PBE predicts that Lu₅Ge₃ [P6₃/mcm, No. 193] has a unit cell dimension a of 8.296 Å and a unit-cell edge length c of 6.218 Å. In the lab, it shows a = 8.24, c = 6.17 Å (hexagonal).
PBEsol predicts that Li2SO4·H2O [P21] has a unit cell dimension a of 5.491 Å, a lattice constant b of 4.802 Å, a unit-cell edge length c of 8.178 Å and a unit-cell angle β of 106.70 degrees. Measurements on it find a = 5.455, b = 4.869, c = 8.176 Å (diffraction, on the paper's own axes).
r2SCANh gives alpha-SnSe [Pnma] a unit cell dimension a of 11.707 Å, a lattice constant b of 4.115 Å and a unit-cell edge length c of 4.709 Å. Experiment gives it a = 11.53 Å (low-temperature orthorhombic, Pnma setting, powder XRD, on the paper's own axes).
rVV10 gives Tl2Ba2CaCu2O8 [I4/mmm] a unit cell dimension a of 3.886 Å and a unit-cell edge length c of 30.229 Å. When it is measured, a = 3.855, c = 29.318 Å (single crystal, single-crystal X-ray diffraction).
PBEsol predicts that neodymium hexaboride (NdB₆) [Pm3̄m, No. 221] has a unit cell dimension a of 4.109 Å. In experiments on it, a = 4.126 Å (CaB6 type, single crystal, X-ray diffraction).
B3LYP predicts that ruthenium (Ru) has a unit cell dimension a of 2.728 Å and a unit-cell edge length c of 4.282 Å. When it is measured, a = 2.71 Å (surface lattice constant of (0001)).
r²SCAN predicts that cadmium telluromolybdate (CdMoTeO₆) [P4̄2₁m, No. 113] has a unit cell dimension a of 5.284 Å. When it is measured, a = 5.286, c = 9.066 Å (293 K, diffraction).
r²SCAN gives Na3Si17 [Fd-3m] a unit cell dimension a of 14.716 Å. In experiments on Na3Si17 (Fd-3m), a = 14.712 Å (clathrate-II, 300 K, synchrotron powder XRD).
revPBE+D3 predicts that zircon-type YAsO4 [I41/amd] has a unit cell dimension a of 7.080 Å and a unit-cell edge length c of 6.339 Å. In the lab, it shows a = 7.039, c = 6.272 Å (chernovite, single crystal).
r²SCAN predicts that SrSn₂Se₄ [Fdd2, No. 43] (remark: it relaxed far from the starting structure) has a unit cell dimension a of 21.376 Å, a lattice constant b of 21.298 Å and a unit-cell edge length c of 15.350 Å. Experiment gives it a = 21.892, b = 21.893, c = 13.547 Å (293 K, diffraction, on the paper's own axes).
PBEsol gives Sr4V2O4(Se2O5)(SeO3)4 [Fdd2] a unit cell dimension a of 12.066 Å, a lattice constant b of 25.332 Å and a unit-cell edge length c of 12.815 Å. As measured, it has a = 12.158, b = 25.161, c = 12.859 Å (296 K, diffraction, on the paper's own axes).
PBE0 gives chalcopyrite cadmium silicon arsenide [I4̄2d, No. 122] a unit cell dimension a of 5.913 Å and a unit-cell edge length c of 10.948 Å. Experimentally, it has a = 5.884, c = 10.882 Å (chalcopyrite, 298 K).